Mn5Ga6 (space group Immm)
functional: HSE12
average DOS within approximately ±0.4 eV of the Fermi level: 0.284 states/eV per atom
spin polarization around the Fermi energy: -22.90 %
highest spin moment of any atom: 3.973 μB

TiAuCuIn (space group F-43m), (110) surface, 9.0 Å film
functional: PBEsol
average DOS within approximately ±0.2 eV of the Fermi level: 0.620 states/eV per atom

As4 Sc5 Se1 (space group Immm)
functional: r2SCAN
a-axis lattice constant: 3.871 Å
length of lattice vector b: 5.464 Å
unit-cell edge length c: 19.36 Å

(0001)-oriented Cu3 Sn1 surface (space group P6$_3$/mmc), film 8.5 angstroms in thickness
functional: PBEsol
average DOS within approximately ±0.2 eV of the Fermi level: 0.282 states/eV per atom

titanium disulfide (space group C2/m), atomically thin sheet, 2-layer
functional: r2SCAN
electron affinity (EA): 5.86 eV

Bi2 Fe1 (space group I4/mcm)
functional: PET-OMat-S (machine-learned potential)
Hill shear modulus: 17.22 GPa
Hill-averaged Young's modulus: 47.68 GPa
elastic stiffness constant C$_{11}$: 85.93 GPa
elastic stiffness constant C$_{12}$: 53.10 GPa
elastic stiffness constant C$_{13}$: 58.72 GPa
elastic stiffness constant C$_{33}$: 113.2 GPa

Cu2HgSiSTe3 (space group Cm), As substituting for Te (site 1 of 2), 1 in 12
functional: LDA
substitutional energy: 0.48 eV

ordered In$_{0.75}$Ga$_{0.25}$P (space group P-4m2)
functional: HLE17
calculated widest gap in the density of states around E$_F$: 1.060 eV
calculated electronic gap between occupied and empty levels: 1.060 eV
experiment: In0.75Ga0.25P (P63mc): band gap = 1.6 eV (nanostructure, 10 K, photoluminescence assigned to band-to-band emission)

(0 1 0)-oriented As3 Ga1 In3 N1 surface (space group Cm), film 4.0 angstroms in thickness
functional: r2SCAN
average nearest-neighbour interatomic distance: 2.241 Å
distance between the top and bottom atomic planes of the slab: 3.236 Å
shortest interatomic distance d$_{min}$: 1.865 Å

Al2 Ca1 Pt7 Sr2 (space group R-3m)
functional: N12
average DOS within approximately ±0.4 eV of the Fermi level: 0.395 states/eV per atom

S2 Se2 V1 W1 (space group P1), neutral vanadium vacancy (next to 1 S and 5 Se), 24-atom supercell, elemental reference states
functional: r2SCAN-L
remark: doubtful: it includes the strain energy of another functional's geometry
defect formation enthalpy ΔH$_f$: 4.12 eV

stibnite antimony trisulfide, W replacing Sb (5-fold site), 1 out of 16
functional: r2SCAN
net spin magnetic moment per cell: 3 μB
highest spin moment of any atom: 1.633 μB

V2IrC, (11-20) film, about 7 Å thick (on the ordered crystal's own axes), with Ru for the outermost Ir
functional: PBEsol
calculated VBM–CBM gap: 0.00 eV

In1 La5 Te4 (space group I4/m), P replacing Te, 1 out of 16
functional: PET-OMat-S (machine-learned potential)
substitutional energy: -0.04 eV

P2 Sb1 Sr4 (space group I-42d), neutral P vacancy, cell size N$_{atoms}$ = 28
functional: PBEsol
average DOS within approximately ±0.4 eV of the Fermi level: 0.461 states/eV per atom

(10-10)-oriented Al1 Ir1 U1 surface (space group P-62m), film 5.9 angstroms in thickness
functional: MACE-MPA-0 (machine-learned potential)
γ$_{surf}$: 1.64 J/m^2